DFT results

BiLa6PSe4 [C2/m] was studied in PET-OMat-S (machine-learned potential), where its G_Hill equals 30.68 GPa, its VRH Young's modulus equals 79.03 GPa, its Poisson's ratio (Voigt–Reuss–Hill average) equals 0.288, its polycrystalline P-wave velocity equals 3.988 km/s, its speed of sound (shear waves, polycrystal) equals 2.177 km/s and its elastic Debye temperature θ_D equals 233.4 K.
Within DFT (PBEsol), AuSrAs [P63/mmc] (remark: without LO-TO splitting) is found to have a highest-frequency Γ mode without LO–TO splitting of 169 cm^-1.
iridium diboride (IrB2) [Pmmn] was studied in r2SCAN meta-GGA, where its cell volume per atom equals 9.5 Å^3/atom.
Ca2BiSb2 [Immm] was studied in PET-MAD-S 1.6 (machine-learned potential), where its cell volume per atom equals 30.5 Å^3/atom.
Within r²SCAN+D3(BJ), yttrium oxyiodide (YOI) [R-3m] is found to have a ΔH_f of -3.09 eV atom⁻¹.
Within r²SCAN+D3(BJ), Bi2MgO6 [C2/m] is found to have a computed electronic band gap of 0.45 eV. Experiment gives Bi2MgO6 (trirutile, P42/mnm) a band gap of 1.66 eV (powder, UV-Vis diffuse reflectance).
PbGaIO6 [P312] (-0.5% biaxial strain in the (0001) plane) was studied in GW (G0W0@HSE06), where its computed electronic band gap equals 4.53 eV.
Within r2SCAN meta-GGA, L12 CuAu3 (-4.5% uniaxial strain along [111]) is found to have a uniaxial tensile stress (negative in compression) of -5.175 GPa.
Sc2Ga2BN5 [Imm2] was studied in HSE06 hybrid DFT, where its ρ equals 4.582 g/cm3, its mean nearest-neighbour distance equals 1.907 Å, its a equals 3.120 Å, its lattice constant b equals 3.134 Å, its cell length c equals 22.99 Å and its mean bond length between the Sc site and its 4 nearest neighbours equals 2.049 Å.
Within AK13, ScCsTe2 [P63/mmc] is found to have a hole effective mass (harmonic mean over directions) of 0.525 m_e.
ordered InAs0.25Sb0.75 [R3m] (on the lattice of In4PSb3) was studied in HSE06 hybrid DFT, where its DOS within ~0.2 eV of E_F equals 0.023 states/eV per atom.
Within r²SCAN+rVV10, 2H-tungsten telluride is found to have an a of 3.539 Å, a cell length c of 14.21 Å, a ρ of 9.458 g/cm3, a mean nearest-neighbour distance of 2.723 Å, a minimum distance from W to its nearest neighbors of 2.723 Å and a longest W bond length in the first coordination shell of 2.723 Å. As measured, WTe2 (orthorhombic, Pmn21) has a density of 9.44 g/cm³.